Compound & Symmetry & Case & Functional & Theoretical energy band gap [eV] & lab value \\
\hline
Al1 Ga1 S2 Se1 & Cm & uniaxial strain ∥ [010]: -2.4% & evGW@r2SCAN & 3.70 & - \\
Hg1 I2 O2 Sn1 Sr1 & Cm & - & HSE12s & 2.81 & - \\
In1 Mg2 Na1 S4 & I4̄2m & - & DD-PBE0 & 4.43 & - \\
C3 Si2 Zr1 & Imm2 & - & sX-LDA & 0.76 & - \\
Ba4 Br1 Sb1 Te2 & I4/mmm & - & vdW-DF-cx & 0.93 & - \\
ordered LaTe₀.₅S₀.₅ & R3m & - & HISS & 0.00 & - \\
Au1 Ba1 P3 Si2 & P2₁/m & - & HSE & 1.43 & - \\
ordered Cs₀.₅Rb₀.₅MgP & P4mm & - & vdW-DF-cx & 1.62 & - \\
LuScAsTe & R3m & - & vdW-DF-C09 & 0.00 & - \\
BC8 silicon & - & (111) plane strained biaxially by -1% & WC & 0.00 & unstrained Si (Ia-3): band gap 0.03 eV (far-infrared transmission) \\
silver gallium sulfide & R3m & - & HSE & 1.65 & AgGaS2 (I-42d): band gap 2.7 eV (300 K, thermal gap) \\
antiperovskite Sr3SnO & Pm-3m & - & BEEF-vdW & 0.00 & - \\